{"compound": "Mg2V2O7", "space_group": "C2/c, No. 15", "method": "r2SCAN", "volume [Å³ per atom]": 13.3, "measured": "Mg2V2O7 (P-1): volume = 12.13 Å³/atom (diffraction)"}
{"compound": "Ta2V3B12", "space_group": "C2/m, No. 12", "method": "r2SCAN", "density [g/cm³]": 7.74, "energy above competing phases [meV/atom]": 68, "cohesive energy [eV/atom]": 6.76, "states at Fermi level [per eV per atom]": 0.32}